Calculated properties

Calculations on Ag3LiO2 (Ibam) with hybrid DFT (HSE06) yield an average volume per atom of 14.3 Å3/atom. In experiments on it, the volume is 14.10 Å³/atom (diffraction). With DFT (r2SCAN), we obtain for Cu2NiBa9Si15 (P-62m) an average volume per atom of 25.0 Å3/atom. With DFT-PBEsol, we obtain for Al3ZnPd4 (R-3m) an average volume per atom of 14.0 Å3/atom. Calculations on Zn2InSi2As5 (C2221) with r2SCAN+rVV10 yield an average volume per atom of 22.5 Å3/atom. Calculations on MgS2C2N2 (C2/m) with r2SCAN+rVV10 yield an average volume per atom of 17.5 Å3/atom. With DFT (r2SCAN), we obtain for NpLa3O8 (Cmc2_1) an average volume per atom of 14.8 Å3/atom. With DFT (r2SCAN), we obtain for ordered GeAs0.5P1.5 (Pnma) an average volume per atom of 23.9 Å3/atom. Calculations on SnPdLi2 (F-43m) with DFT (r2SCAN) yield an average volume per atom of 15.9 Å3/atom. Calculations on NdB4 (P4/mbm) with r2SCAN+rVV10 yield an average volume per atom of 10.8 Å3/atom. Experimentally, it has a volume of 10.56 Å³/atom (diffraction). With DFT (r2SCAN), we obtain for Li2GeS3 (Cmc2_1) an average volume per atom of 20.4 Å3/atom. Calculations on K2PtI6 (Fm-3m) with DFT (r2SCAN) yield an average volume per atom of 39.8 Å3/atom. Experimentally, K2PtI6 (P4/mnc) has a volume of 37.90 Å³/atom (diffraction). With r2SCAN+rVV10, we obtain for LuGaC (Cmcm) an average volume per atom of 14.8 Å3/atom. With DFT-PBEsol, we obtain for AuRb (Cmcm) an average volume per atom of 34.7 Å3/atom. As measured, AuRb (Pm-3m) has a volume of 34.64 Å³/atom (diffraction). Calculations on GaAcO3 (R-3c) with DFT (r2SCAN) yield an average volume per atom of 12.3 Å3/atom. With DFT (r2SCAN), we obtain for TiCuAl (Imma) an average volume per atom of 14.5 Å3/atom. With DFT (r2SCAN), we obtain for TiGe (Cmcm) an average volume per atom of 16.0 Å3/atom. Calculations on double perovskite YBa2SbO6 (Fm-3m) with hybrid DFT (HSE06) yield an average volume per atom of 14.9 Å3/atom. With DFT (r2SCAN), we obtain for MoTi2Ge (Fm-3m) an average volume per atom of 15.3 Å3/atom. Calculations on Li4Mg2CS2 (P-3m1) with r2SCAN+rVV10 yield an average volume per atom of 14.3 Å3/atom. Calculations on SnLa3BaSe3 (Pm-3m) with r2SCAN+rVV10 yield an average volume per atom of 31.8 Å3/atom. Calculations on InKO (R3m) with r2SCAN+rVV10 yield an average volume per atom of 20.3 Å3/atom. Calculations on Mg5Ca7Te4O24 (R3) with DFT (r2SCAN) yield an average volume per atom of 11.6 Å3/atom. Calculations on PdGe (Pm-3m) with DFT-PBEsol yield an average volume per atom of 15.2 Å3/atom. In experiments on PdGe (Pnma), the volume is 15.75 Å³/atom (diffraction). With r2SCAN+U, we obtain for MoLi3F6 (R32) an average volume per atom of 10.8 Å3/atom.